Calculated properties

According to PBEsol, monoclinic indium silver selenide In3Ag5Se4 (Cm) (remark: without LO-TO splitting) has a top zone-centre optical mode of 235 cm^-1. At the PET-OMat-S (machine-learned potential) level, wurtzite InSb (P63mc) (remark: without LO-TO splitting) shows a top zone-centre optical mode of 163 cm^-1. As measured, InSb (zinc blende, F-43m) has a highest zone-centre phonon of 180 cm⁻¹ (Raman spectroscopy). According to PET-OMat-S (machine-learned potential), rhombohedral Al4NP2As (R3m) (remark: without LO-TO splitting) has a top zone-centre optical mode of 667 cm^-1. According to PBEsol, rock-salt HfC (Fm-3m) (+2% (001) biaxial strain) (remark: without LO-TO splitting) has a top zone-centre optical mode of 478 cm^-1.